PBEsol+U predicts that Cu substituting for In in thortveitite-type In2Ge2O7 (C2/m) (1 in 6) has a total magnetization of the cell of 2 μ_B and a maximum local spin moment of 0.946 μ_B. PET-OMat-S (machine-learned potential) gives the neutral silicon vacancy (VSi) (site 2 of 2) in W2TiSi2C5 (P3m1) (40-atom supercell, referenced to the pure elements) a formation energy E_f of 3.76 eV. DFT-PBEsol predicts that HgMg2Zn2SeTe4 (Cm) has a mean atomic volume of 30.1 A^3/atom. DFT (LDA) gives Mg3S2Te (Cm) (remark: doubtful: it includes the strain energy of another functional's geometry) a formation energy of -1.26 eV/atom. DFT-PBEsol gives a neutral tin self-interstitial (Sn_i) in ordered Sn0.5Ge0.5 (P3m1) (cell size N_atoms = 36) a maximum change in position of a host atom of 2.393 Å. PET-MAD-S 1.6 (machine-learned potential) predicts that a neutral Ti-on-Au antisite in Ti4AuAg (P4/mmm) (24-atom cell, from the pure elements) has a formation energy E_f of 1.50 eV. DFT-HSE06 predicts that Ni7SiAl8 (Cmmm) (intermediate defect pair) (remark: doubtful: it includes the strain energy of another functional's geometry) has a binding energy Eb of the defect pair (negative for attraction) of 0.354 eV. DFT-PBEsol predicts that the (0 0 1) surface plane of pyrite-type platinum dioxide (d_slab = 9.8 Å) has an E_surf of 1.56 J/m². DFT-PBEsol predicts that the neutral sulfur vacancy (VS) in Cd3STe2 (Imm2) (30-atom supercell, referenced to the pure elements) has a formation energy E_f of 2.50 eV. r2SCAN+rVV10 gives the (0 1 0) surface plane of ZrNiGe (Pnma) (d_slab = 7.7 Å) a work function Φ of 4.34 eV. DFT-r2SCAN predicts that the (0 1 0) surface plane of In4GaPSb4 (Cm) (d_slab = 8.9 Å) has a VBM depth below vacuum of 4.88 eV. DFT-HSE06 predicts that the neutral oxygen vacancy (Vac_O) (next to 1 Nb) in VNbMo2O10 (P4mm) (cell size N_atoms = 28) has an electronic density of states near the Fermi level (within about 0.4 eV) of 0.091 states/eV per atom, a spin polarization near the Fermi level of 29.68 %, a total magnetization of the cell of 5.97 μ_B and a maximum local spin moment of 0.792 μ_B. DFT-HSE06 gives the (0001) surface plane of hexagonal lanthanum bromide (d_slab = 20.0 Å) an average nearest-neighbour interatomic distance of 3.033 Å, a slab thickness d between the centres of the outermost atoms of 18.51 Å and a separation of the closest pair of atoms of 2.931 Å. PBEsol+SOC gives the (11-20) surface of RbNdO2 (R-3m) (3.6 Å film) an E_surf of 0.63 J/m². r2SCAN+D3(BJ) gives a neutral Ta vacancy in TiTaAl4 (I-4m2) (24-atom cell, from the pure elements) a formation energy E_f of 1.27 eV. PET-OMAD-S (machine-learned potential) predicts that neutral antisite niobium on the molybdenum sublattice (NbMo) (site 3 of 3) in NbMo11Al4 (I-42m) (32-atom supercell, referenced to the pure elements) has a formation energy E_f of 0.05 eV. DFT-r2SCAN gives a molybdenum dopant on a niobium site (MoNb) in Nb3S4 (P63/m) (substituted fraction x = 1/12) a ΔE_sub of 0.94 eV. Experimentally, CrCl3 (R-3) has an optical gap of 1.76 eV (single crystal, low-temperature absorbance). vdW-DF-C09 predicts that rhombohedral chromium(III) chloride has a calculated Eg of 1.57 eV. PET-OMat-S (machine-learned potential) predicts that As substituting for Te (site 1 of 2) in Zn3SSeTe (Pm) (1 in 4) has a ΔE_sub of 0.96 eV. DFT-PBEsol gives a gallium dopant on a zinc site (GaZn) (next to 4 Ru and 8 Zn) in RuAg2Zn5 (C2/m) (substituted fraction x = 1/20) a ΔE_sub of -0.03 eV. HISS gives Y2Sc4Sn3O2 (I4/mmm) a calculated Eg of 0.00 eV. PBEsol+DMFT predicts that the neutral iron vacancy (VFe) in LaMnFeSi2 (I-4m2) (cell size N_atoms = 25) has a largest long-lived d-shell local moment in the paramagnetic state of 2.921 μ_B and a maximum equal-time d-shell moment of 3.226 μ_B. PBEsol+DMFT predicts that an oxygen dopant on a sulfur site (OS) (site 4 of 4) in Y2MnS4 (Cmc21) (substituted fraction x = 1/16) (remark: not the ground state) has a largest long-lived d-shell local moment in the paramagnetic state of 4.788 μ_B and a maximum equal-time d-shell moment of 4.810 μ_B. DFT-HSE06 predicts that a film with its surfaces parallel to the (10-10) planes of Ca3Mg3In2Ga (~14 Å thick, indexed on the ordered crystal's axes, outermost Ca replaced by Ba) (remark: doubtful) has an electronic density of states near the Fermi level (within about 0.2 eV) of 0.496 states/eV per atom.